Computed values

Compound & Symmetry & System & lab value & Theory & Result \\
\hline
trigonal PtSiCSn & P3m1, No. 156 & at 12 GPa & - & DFT-PBE & lattice parameter along the a axis 3.184 Å; c-axis lattice parameter 13.90 Å; crystal density 9.631 g/cc; mean NN distance 2.102 Å; shortest Sn–neighbor distance in the first coordination shell 2.070 Å; longest Sn bond length in the first coordination shell 2.720 Å \\
tetragonal Bi$_{2}$O$_{2}$Se (bismuth oxyselenide) & I4/mmm, No. 139 & +0.8% biaxial strain in the (001) plane & unstrained Bi2O2Se (I4/mmm): a = 3.891, c = 12.213 Å (diffraction) & DFT-PBEsol & lattice parameter along the a axis 3.905 Å; c-axis lattice parameter 12.08 Å; crystal density 9.538 g/cc; mean NN distance 2.512 Å; shortest Bi–neighbor distance in the first coordination shell 2.321 Å; longest Bi bond length in the first coordination shell 2.321 Å \\
hexagonal Co$_{2}$In & P6$_{3}$/mmc, No. 194 & at 16 GPa & - & DFT-PBEsol & lattice parameter along the a axis 4.172 Å; c-axis lattice parameter 4.904 Å; crystal density 10.46 g/cc; mean NN distance 2.423 Å; In-site bond length averaged over the 11 nearest neighbours 2.577 Å \\
tetragonal Y$_{4}$Co$_{2}$NiAl$_{16}$ & P4/mmm, No. 123 & - & - & DFT-PBE & lattice parameter along the a axis 6.026 Å; c-axis lattice parameter 11.18 Å \\